| Compound | Symmetry | Case | Theory | Volume per atom [Å³/atom] | experimental value |
|---|---|---|---|---|---|
| LiNiSn | Pmmn | - | r2SCAN meta-GGA | 14.8 | - |
| LaYCoAlO6 | #4 | - | r2SCAN meta-GGA | 10.6 | - |
| CsCd2AsTe | #123 | - | r2SCAN+rVV10 | 32.0 | - |
| In2GaBAs4 | #82 | - | HSE06 hybrid DFT | 22.5 | - |
| GaAl2N3 | #9 | - | r2SCAN meta-GGA | 10.7 | - |
| KNaLiBiO4 | #13 | - | r2SCAN+rVV10 | 13.1 | - |
| Nd8As7AtO32 | P1 | - | r2SCAN meta-GGA | 13.5 | - |
| ScPt3 | P63/mmc | - | r2SCAN meta-GGA | 15.9 | ScPt3 (Pm-3m): volume = 15.50 Å³/atom (diffraction) |
| Ce7Cu2O16 | #70 | - | r2SCAN+U | 13.1 | - |
| Zr2AlN | Pmmn | - | r2SCAN meta-GGA | 15.9 | - |
| Li3La5Bi3FeV4O24 | P1 | - | HSE06 hybrid DFT | 12.1 | - |
| BaThSbS | R3m | - | r2SCAN+rVV10 | 31.9 | - |
| Fe3CoB8 | #6 | - | r2SCAN meta-GGA | 7.1 | - |
| ordered K0.5Li0.5CuSi2O6 | #12 | - | HSEsol | 11.7 | - |
| Y2Sc4WN8 | #8 | - | r2SCAN meta-GGA | 12.8 | - |
| In4Sn3Ta3S20 | #1 | - | r2SCAN meta-GGA | 24.1 | - |
| Pr2IrAg | #11 | without spin polarization | r2SCAN meta-GGA | 25.4 | - |
| VMoAl3Si | #7 | - | GGA-PBEsol | 14.4 | - |
| Al5V5O20·H2O | #1 | - | r2SCAN meta-GGA | 18.6 | - |
| Ca26ThC27Se9 | #187 | - | B3LYP | 19.7 | - |
| YNi3Cu2 | #191 | - | r2SCAN meta-GGA | 13.6 | - |
| HgBe2Te3 | #119 | - | r2SCAN+rVV10 | 26.1 | - |
| Be8BPO6N4 | P21 | - | r2SCAN+rVV10 | 7.0 | - |
| In2Ga4Si3O15 | P21/m | - | HSEsol | 12.4 | - |
| LiMg4SbTe3 | #160 | - | r2SCAN+rVV10 | 30.6 | - |
| BiPtTe | #11 | - | r2SCAN+D4 | 26.1 | - |
| ordered In0.5Ga1.5O3 | #2 | - | r2SCAN meta-GGA | 11.4 | - |
| Ba8Y4Cu12O25 | #47 | - | r2SCAN meta-GGA | 14.3 | - |
| ZnHPTeO6 | #4 | - | r2SCAN+D4 | 11.5 | - |
| TiGeO4 | #119 | - | r2SCAN meta-GGA | 11.0 | - |
| Co2FeSi | F-43m | - | r2SCAN meta-GGA | 10.9 | - |
| Ta26C27 | #225 | - | r2SCAN meta-GGA | 11.3 | - |